Calculated properties

Formula & Space group & Case & Method & Remark & Result & experiment \\
\hline
LaZrNbO6 & P312 & - & PBE0 & - & calculated lowest direct bandgap 6.23 eV; calculated electronic band gap Eg with SOC included 6.12 eV; volumetric mass density 5.40 g/cm3; energy above the lowest-energy combination of other phases 62 meV atom⁻¹ & - \\
Nd7ThB48 & Pm-3m & - & r2SCAN, for the best-conducting or the mean polarisation & - & lowest plasmon energy (best-conducting or mean polarization) 1.99 eV & - \\
Cu2Si & Fm-3m & - & r²SCAN & - & net transport spin polarization along the majority-spin direction 0.00 %; minimum directional plasma frequency 9.22 eV; maximum plasma frequency over all directions 9.22 eV; bulk resistivity times mean free path, ρ0λ 6.5 10⁻¹⁶ Ω m²; (ρλ)_min (best transport axis) 6.5 10⁻¹⁶ Ω m²; worst-axis ρλ product 6.5 10⁻¹⁶ Ω m² & - \\
(011)-oriented VNiPt2 surface & Pmmn & no spin & r²SCAN & - & electron work function 4.3 eV & - \\
BaLa2O4 & Fd-3m & (211) surface & r²SCAN & may be polar & surface energy σ 0.9 J m⁻² & - \\
Ca3YO4 & Cmmm & - & r²SCAN & - & bulk modulus B 127 GPa & - \\
(111)-oriented Cs6AuCd surface & Amm2 & - & r2SCAN+rVV10 & - & surface energy σ 0.1 J m⁻² & - \\
Pu2C3-type Th2C3 & - & - & r²SCAN & - & heat of formation -0.4 eV atom⁻¹ & - \\
Sc9Ta3Mo8Ge4Si12 & Pm & - & r²SCAN & - & volume per atom 16 A^3/atom & - \\
Ta3Rh3Sb4 & I-43d & - & r²SCAN & - & calculated bandgap energy 0.8 eV & - \\
AlN & - & temperature: 500 & HSE06 & - & lattice thermal conductivity along the most conductive direction at 500 K from the Boltzmann transport equation with HSE06 163.31 W m⁻¹ K⁻¹; Tr(κL)/3 of the isotope-pure crystal at 500 K from the phonon Boltzmann equation with HSE06 158.95 W m⁻¹ K⁻¹; fractional four-phonon scattering rate Γ4/Γ_tot of heat-carrying phonons at 500 K from the HSE06 Boltzmann transport equation (BTE) 4.3 %; phonon mean free path at 50% cumulative lattice thermal conductivity at 500 K (BTE, HSE06) 93.8 nm; a-axis lattice thermal conductivity at 500 K (BTE, HSE06) 163.31 W m⁻¹ K⁻¹; phononic thermal conductivity κph parallel to the crystallographic b axis at 500 K from the BTE at the HSE06 level 163.31 W m⁻¹ K⁻¹ & - \\
RbAu & Fm-3m & - & r2SCAN+rVV10 & - & magnetic moment 0.0 μB per atom & - \\
Mg2AsN3 & Cmc21 & - & r²SCAN & - & volumetric mass density 3.83 g/cm3; energy above the lowest-energy combination of other phases -139 meV atom⁻¹; energy of cohesion 4.10 eV atom⁻¹ & - \\
Rb7Na3Er4GeF24 & R3 & - & r2SCAN+rVV10 & - & bulk modulus B 41 GPa & - \\
HfTaC2 & R-3m & - & phonons alone in r2SCAN, at 300 K & - & electron mean free path λ at 300 K (r2SCAN) 6.4 nm & - \\
ZnWNF5 & P4 & - & r2SCANh & - & calculated bandgap energy 3.4 eV & - \\
PtGa2O5 & C2/m & temperature: 300 & Boltzmann equation in the hybrid HSE06 & - & average κL at 300 K (HSE06, BTE) 18.48 W m⁻¹ K⁻¹; lowest principal lattice thermal conductivity κ_lat at T = 300 K with the HSE06 hybrid functional 6.41 W m⁻¹ K⁻¹; κ_lat anisotropy (most conductive over least conductive direction) at T = 300 K in HSE06 5.3; average frequency-normalised phonon broadening at 300 K at the HSE06 level 1.1 %; ratio of coherences' conductivity κC to total lattice thermal conductivity at 300 K (Boltzmann equation, HSE06) 1.53 % & - \\
Zn2HfTiN4 & Pmn21 & - & r²SCAN & - & bulk modulus B 164 GPa & - \\
AlAs & - & - & r2SCAN+rVV10 & - & volume per atom 23 A^3/atom & volume = 22.67 Å³/atom (diffraction) \\
Zn3Sn2P4Te & F222 & - & r2SCAN+rVV10 & - & magnetic moment 0.0 μB per atom & - \\
KBiTe2 & R-3m & - & r2SCAN+rVV10 & - & heat of formation -0.7 eV atom⁻¹ & - \\
4H-SiC & - & - & r²SCAN & - & volume per atom 10 A^3/atom & SiC (R3m): volume = 10.33 Å³/atom (diffraction) \\
HgGa2Se2 & P63/mmc & - & HSE06+D3 & - & heat of formation -0.4 eV atom⁻¹ & - \\
LaMnSbO & P4/nmm & temperature: 300, mass of: Sb, mass: 74.9 & Boltzmann equation in r2SCAN, with Sb's mass set to 74.9 & - & average frequency-normalised phonon broadening at 300 K from Boltzmann transport in r2SCAN with a modified mass for one element 1.47 %; relative coherence contribution to the lattice thermal conductivity at 300 K (BTE, r2SCAN, one element's mass changed) 1.17 %; four-phonon contribution to the total scattering rate of heat-carrying phonons at 300 K with one element's mass modified (BTE, r2SCAN) 6.9 %; Λ50 at 300 K (phonon BTE, r2SCAN, mass of one element changed) 43.4 nm & - \\
ZnSi4C4 & P-3m1 & - & r²SCAN & - & heat of formation -0.1 eV atom⁻¹ & - \\
ZnNi4O6 & Cmcm & - & r²SCAN & - & light transmittance τv of a layer of thickness 10 nm under daylight illumination 51 %; plasmonic quality factor −ε1/ε2 at 633 nm 0.00; reflectance at 633 nm 25 %; polarization contrast in reflectance at 633 nm 7 points; mean interband contribution to Im ε between 800 and 2500 nm 12.7; average C_abs/V of a small sphere in water (λ = 700–1350 nm) 9.8 μm² per μm³ & - \\
Sr3PbO4 & I-43m & ion: Sr, by: vacancy, directions: 1 & a search for hops corrected in HSE06 (with a learned potential, which alone relaxed some or all structures) & - & HSE06 hybrid-functional diffusion barrier of strontium vacancies along the easiest route 1.31 eV & - \\
Ba2AgBiTi4O12 & Amm2 & - & r²SCAN & - & volumetric mass density 6.31 g/cm3; energy of cohesion 5.96 eV atom⁻¹ & - \\
PdBr2 & Pnnm & temperature: 600, bands: hse06, carriers: electrons, doping: 19 & strained cells' levels (r2SCAN, without spin-orbit coupling) & - & CBM deformation potential E_def 0.8 eV & - \\
AgInS2 & Pna2_1 & - & r²SCAN & - & volumetric mass density 4.83 g/cm3; energy above the lowest-energy combination of other phases -31 meV atom⁻¹; energy of cohesion 3.37 eV atom⁻¹ & AgInS2 (chalcopyrite, I-42d): density = 5 g/cm³ (X-ray) \\
(01-15)-oriented AuAlO2 surface & R-3m & - & r²SCAN & - & surface energy σ 1.3 J m⁻² & - \\
ScCo4Cd & F-43m & - & r²SCAN & - & magnetic moment 1.0 μB per atom & - \\